Computed values

Ni<sub>5</sub>PdFeMn in Amm2, No. 38, uniaxial strain ∥ [010]: -3.6%
functional: AM05
magnetic moment: 1.21 μB/atom

SnGe3 in P63mc, +1% biaxial strain in the (0001) plane
functional: PBE
lowest Γ-point phonon frequency excluding acoustic modes (imaginary reported as negative): 37.66 cm-1

CdZnTe<sub>2</sub> in P-4m2, No. 115, +1.2% (001) biaxial strain
functional: LDA
lowest Γ-point phonon frequency excluding acoustic modes (imaginary reported as negative): 45.56 cm-1

SrCoSiO4 in Pnma
functional: r2SCAN
magnetic moment: 0.00 μB/atom

costibite (CoSbS), -3% (100) biaxial strain
functional: PBEsol
cell volume per atom: 15.8 Å3/atom
measured: unstrained CoSbS (Pmn21): volume = 17.15 Å³/atom (diffraction)

Al<sub>5</sub>C<sub>3</sub>N in P6<sub>3</sub>mc, No. 186
functional: PBEsol
average electron effective mass: 0.34 m₀

BiFeO3 in R3c, spins ferromagnetic
functional: r2SCAN
remark: doubtful: it includes the strain energy of another functional's geometry
formation energy from the elements: -1.39 eV/atom

CuPt-ordered In<sub>2</sub>AsSb, (10-10) in-plane biaxial strain of +1.5%, no out-of-plane cell relaxation
functional: PBEsol
nearest-neighbor distance averaged over all atoms: 2.710 Å
shortest center-to-vertex distance in the Sb coordination polyhedron: 2.795 Å
maximum first-shell bond length around antimony: 2.859 Å